Calculated properties

At the r2SCAN meta-GGA level, Sc2RuZn3 (R-3m) shows a bulk modulus of 120 GPa.

At the G0W0 with spin-orbit coupling level, PbZr15O32 (P1) shows a theoretical band gap of 4.1 eV.

At the r2SCAN meta-GGA level, Zr2Si (I4/mcm) shows an elongation of the equilibrium shape of 1, a flatness of the equilibrium shape of 1.056, a mean surface energy of the equilibrium shape of 2.10 J/m², a formation energy of a 5 nm particle of -0.509 eV per atom and a sphericity of the equilibrium shape of 0.96.

At the r2SCAN meta-GGA level, a (11-3)-oriented surface of Zr2V3Si4 (P21/c) shows a work function of 4.0 eV.

According to r2SCAN meta-GGA, CaCu5-type YCu5 has an energy of formation of -0.2 eV per atom.

According to the spin-polarised Bethe-Salpeter equation (on G0W0's levels from HSE06), Cr2TeO6 (P42/mnm) has an energy of the lowest d-d exciton by the Bethe-Salpeter equation of 1.96 eV.

At the HSE06 hybrid DFT level, In2GaP3 (I-4m2) shows a theoretical least direct gap of 1.59 eV and a theoretical band gap with spin-orbit coupling of 1.55 eV.

At the the study of a defect in DD-RSH-CAM (with r2SCAN's lattice and size correction) level, interstitial H (H_i) in Ga8As7P (F-43m) shows a defect's donor level by DD-RSH-CAM, below the conduction-band bottom of 0.57 eV, a defect's acceptor level by DD-RSH-CAM, above the valence-band top of 1.06 eV, a defect's deepest level by DD-RSH-CAM, from the nearer band edge of 0.57 eV and a formation energy of interstitial H⁺ at the valence-band top, from H2 gas, by DD-RSH-CAM of 1.17 eV.

At the r2SCAN meta-GGA level, Ag2CdSnSeS3 (Cm) shows an energy of formation of -0.4 eV per atom.

According to the RPA on parting layers (on PBEsol's orbitals, with r2SCAN+D4's spacing and relaxation), HfNCl (R-3m) has an exfoliation energy by the RPA of 12.1 meV/Å².

At the r2SCAN+rVV10 level, a (110)-oriented surface of AgHg2InTe4 (I-42m) shows a semilocal ionisation energy of 5.04 eV and a semilocal electron affinity of 4.89 eV.

At the HSE06+D3 level, Ag2InGaS4 (I-4) shows an energy of formation of -0.6 eV per atom.

At the r2SCAN meta-GGA level, Ni2In-type Co2Ge shows a volume of 12 Å³ per atom.

At the r2SCANh level, Sr7Mg16CrP16 (C2/m) shows an energy of formation of -1.1 eV per atom.

In experiments on MnMoO4 (C2/m), the formation enthalpy is -284.8 kcal/mol, or -2.058 eV/atom (298 K, solution calorimetry). At the r2SCAN+rVV10 level, alpha-MnMoO4 (C2/m) shows an energy of formation of -2.1 eV per atom.

According to HSE06 hybrid DFT, Y3AgN (Pm-3m) has a theoretical band gap of 0.0 eV.

At the r2SCAN meta-GGA level, a (001)-oriented surface of ScNbO2 (P21/m) (remark: on the Nb side of (001), with the saddle 0.69 eV below the gas) shows a barrier to splitting gaseous H2 in r2SCAN of 0 eV.

According to r2SCAN meta-GGA, BiScTe3 (R3m) has an energy of formation of -0.8 eV per atom.

According to r2SCAN meta-GGA, a (20-1)-oriented surface of La3Pt4Zn7 (C2/m) has a surface energy of 1.1 J/m².

According to r2SCAN meta-GGA, the (0001) surface of Cu6Ge (R-3m) has a work function of 4.8 eV.

As measured, LaAlO3 (Pm-3m) has a volume of 11.08 Å³/atom (diffraction). At the r2SCAN meta-GGA level, cubic perovskite LaAlO3 shows a volume of 11 Å³ per atom.

According to r2SCAN+D4, the (001) surface of ZrS3 (P21/m) has an ionization potential of 6.3 eV.

At the r2SCAN+U level, Ca4MnO5 (I4/m) shows a bulk modulus of 123 GPa.

According to r2SCAN+rVV10, AgCuCdSiTe4 (I-4) has an elongation of the equilibrium shape of 1, a flatness of the equilibrium shape of 1.14, a share of the equilibrium shape on its main form of face of 38 %, a mean surface energy of the equilibrium shape of 0.483 J/m², a formation energy of a 5 nm particle of -0.081 eV per atom and a sphericity of the equilibrium shape of 0.95.

At the RPBE level, a (010)-oriented surface of Mn2Co3Al (Cmmm) shows a surface energy of 2.1 J/m².

According to r2SCAN meta-GGA, SrAg2SiS4 (I222) has a volume of 22 Å³ per atom.

At the r2SCAN+rVV10 level, MgSb2Se4 (Cmc21) shows a volume of 27 Å³ per atom.

At the r2SCAN meta-GGA level, a (211)-oriented surface of La6CoPb2 (Fm-3m) (no spin) shows a surface energy of 0.8 J/m².

At the r2SCAN meta-GGA level, the (102) surface of AgGaTeSe (I212121) shows a surface energy of 0.3 J/m².

At the r2SCAN meta-GGA level, a (103)-oriented surface of Be7Cd8SnSi16As32 (I-4) shows a surface energy of 0.7 J/m².

According to DD-r2SCANH with spin-orbit coupling, Zn2GeSiN4 (P21) has a theoretical band gap of 4.8 eV.

At the r2SCAN meta-GGA level, a (111)-oriented surface of Nb7RhGa24 (P4/mmm) shows a surface energy of 1.1 J/m².